DFT results

Crystal & Space group & Method & G [GPa] & Young's modulus (Y) [GPa] & measured \\
\hline
Mn3Co4Al & Im-3m, #229 & r2SCAN & 124 & 309 & - \\
LiBa4B3N6 & Im-3m, #229 & r2SCAN & 29.8 & 78.1 & - \\
CaF2 & P-62m, #189 & r2SCAN & 47 & 122 & CaF2 (Fm-3m): shear modulus = 42.7 GPa (298 K, ultrasonic pulse superposition), Young's modulus = 96.5 GPa (single crystal) \\
LiFe2Pd3Al6 & C2/m, #12 & r2SCAN & 75 & 189 & - \\
FePS3 & C2/m, #12 & r2SCAN+rVV10 & 22 & 54 & - \\
MnTiN & P4/nmm, #129 & r2SCAN & 103 & 251 & - \\
FeOsO4 & P2_12_12, #18 & r2SCAN+U & 94 & 246 & - \\
Cr6PdGa4 & I4/mmm, #139 & r2SCAN & 71 & 161 & - \\
Mn2Co4SiAs & P4/mmm, #123 & r2SCAN & 107 & 275 & - \\
TiNb3Be2B6 & P6/mmm & r2SCAN & 242 & 552 & - \\
Ti3W4B8 & Immm & r2SCAN & 232 & 553 & - \\
Mg2MoO4 & Fd-3m & r2SCAN+U & 61 & 163 & - \\